First-principles data

When RbLiTa₂O₆ (R32) is calculated with GGA-PBEsol (remark: doubtful), the hole effective mass (harmonic mean over directions) is 1.845 m_0. When Al₂PSb (R3m) (at 8 gigapascals) is calculated with GGA-PBE (remark: doubtful: the gap is so narrow that the bands may be inverted), the hole effective mass (harmonic mean over directions) is 0.242 m_0. We ran r²SCAN on fluorite-type tin dioxide (Fm3̄m) (lattice parameters set to ZrO₂ values) and found that its hole effective mass (harmonic mean over directions) is 1.046 m_0, its shear modulus (VRH average) is 61.64 GPa, its VRH-averaged elastic modulus E is 168.9 GPa, its elastic stiffness constant C11 is 532.6 GPa and its elastic stiffness constant C12 is 58.44 GPa. Measurements on unstrained SnO2 (P42/mnm) find a shear modulus of 101.8 GPa (single crystal, average of measured elastic constants) and a Young's modulus of 233 GPa. When AlB₅N₆ (R32) (under biaxial strain of +2% in the (0001) plane, other dimensions fixed) is calculated with DFT-LDA, the hole effective mass (harmonic mean over directions) is 0.992 m_0. We ran SCAN on ScLuAl2S6 (P21/c) and found that its hole effective mass (harmonic mean over directions) is 0.671 m_0. We ran GGA-PBE on HfZr₂SiO₈ (Amm2) (remark: doubtful) and found that its hole effective mass (harmonic mean over directions) is 2.527 m_0. When Y₃BiO₄Se₂ (Amm2) (+1% (010) biaxial strain) is calculated with GGA-PBEsol (remark: doubtful: the k-points may have missed a band edge, or a crossing of bands), the hole effective mass (harmonic mean over directions) is 0.690 m_0. When CsAlH4 (Cmc21) is calculated with DFT-LDA, the hole effective mass (harmonic mean over directions) is 0.680 m_0. When AgTaO3 (Pm-3m) (-1% biaxial strain in the (001) plane) is calculated with r²SCAN (remark: doubtful), the hole effective mass (harmonic mean over directions) is 1.596 m_0. We ran GGA-PBEsol on CsCu2I3 (Cmcm) (+0.75% biaxial strain in the (010) plane) and found that its hole effective mass (harmonic mean over directions) is 1.097 m_0, its E_strained − E_unstrained is 0.323 meV/atom and its average in-plane stress (tensile positive) is 0.214 GPa. We ran r²SCAN on InGa₃Se₄ (P3m1) (under biaxial strain of -1.5% in the (0001) plane, other dimensions fixed) and found that its hole effective mass (harmonic mean over directions) is 0.272 m_0. We ran r²SCAN on Ge₂Si₃ (Imm2) (+1% [001] uniaxial strain, lateral dimensions fixed) and found that its hole effective mass (harmonic mean over directions) is 0.171 m_0, its E_strained − E_unstrained is 0.937 meV/atom and its uniaxial stress (tension positive) is 1.521 GPa. We ran r²SCAN on cubic perovskite cesium cadmium fluoride (+1.2% [001] uniaxial strain) (remark: doubtful) and found that its hole effective mass (harmonic mean over directions) is 1.071 m_0. When HfZrGe2O8 (I-4) (+0.75% biaxial strain in the (001) plane) is calculated with GGA-PBEsol (remark: doubtful), the hole effective mass (harmonic mean over directions) is 4.535 m_0. We ran r2SCAN+D4 on InGaP₂ (Cm) (+1.5% [100] uniaxial strain, lateral dimensions fixed) and found that its hole effective mass (harmonic mean over directions) is 0.217 m_0. We ran GGA-PBEsol on CaZn2P2 (P-3m1) (+2% biaxial strain in the (0001) plane) and found that its hole effective mass (harmonic mean over directions) is 0.247 m_0, its E_strained − E_unstrained is 7.620 meV/atom and its average in-plane stress (tensile positive) is 3.312 GPa. When a two-dimensional (2D) nanosheet of In₈Te₂Se₅S is calculated with PBE+D3(BJ), the hole effective mass (harmonic mean over directions) is 0.276 m_0. When K₃RbNa₄Se₄ (P4̄3m) is calculated with GGA-PBEsol (remark: doubtful), the hole effective mass (harmonic mean over directions) is 6.313 m_0. We ran GFN1-xTB (tight binding) on B₆N₅P (R3) (under biaxial strain of -3.6% in the (0001) plane, other dimensions fixed) and found that its hole effective mass (harmonic mean over directions) is 0.997 m_0, its E_strained − E_unstrained is 52.76 meV/atom and its average in-plane stress (tensile positive) is -37.07 GPa. When Sc₃Ga₂N₅ (C2/m) is calculated with GGA-PBE, the hole effective mass (harmonic mean over directions) is 0.436 m_0. We ran GGA-PBE on Cd₂SSe (Cm) (shear strain of +4.5% between the [100] and [010] directions) and found that its hole effective mass (harmonic mean over directions) is 0.248 m_0, its E_strained − E_unstrained is 2.501 meV/atom and its σ_shear is 0.638 GPa. When Ga₂Al₂PAs₃ (P4̄m2) (+1% (001) biaxial strain) is calculated with r2SCAN+D3(BJ)-ATM, the hole effective mass (harmonic mean over directions) is 0.273 m_0. We ran r²SCAN on Sr₂ScTaO₆ (P4/mmm) (remark: doubtful) and found that its hole effective mass (harmonic mean over directions) is 1.466 m_0. When Ge₂STe (Cm) (-1% (100) biaxial strain) is calculated with GGA-PBE (remark: doubtful), the hole effective mass (harmonic mean over directions) is 0.086 m_0.